Computed values

compound & space group & system & method & volume per atom [Å3/atom] & experimental value \\
\hline
Pd$_{3}$Pt$_{2}$CoMn$_{2}$ & Amm2 & under 20 GPa & PET-OMat-S (machine-learned potential) & 13 & - \\
KIBr$_{2}$ & P6$_{3}$/mmc & - & PBEsol & 48 & - \\
PbCl2-type tin(II) chloride & - & relaxed from Pnma & LDA & 24 & volume = 26.49 Å³/atom (diffraction) \\
Nb$_{5}$B$_{6}$ & Cmmm & +0.5% equibiaxial strain in (001) & r2SCAN & 11 & - \\
AlRu$_{7}$ & Fm$\bar{3}$m & - & OFR2 & 13 & - \\
Zn$_{2}$AuCuY$_{4}$ & Pmm2 & - & MACE-MPA-0 (machine-learned potential) & 23 & - \\
Hg3Cu7 & C2/m & +3% uniaxial strain along [001] & PET-OMAD-S (machine-learned potential) & 14 & - \\
C$_{30}$H$_{18}$ & C2/c & under 2 GPa & HSE06+D3 & 9 & C30H18 (C2/c) at ambient pressure: volume = 10.65 Å³/atom (296 K, diffraction) \\
AgScSe$_{2}$ & P2$_{1}$2$_{1}$2$_{1}$ & - & SevenNet-l3i5+D3(BJ) (machine-learned potential) & 22 & - \\
Bi$_{4}$Cu$_{2}$Ba & Cmmm & - & rev-vdW-DF2 & 28 & - \\
cubic tungsten carbide & - & - & PET-MAD-S 1.6 (machine-learned potential) & 10 & WC (P-6m2): volume = 10.38 Å³/atom (diffraction) \\
KNbS2 & P-6m2 & - & vdW-DF-C09 & 20 & KNbS2 (P63/mmc): volume = 19.65 Å³/atom (diffraction) \\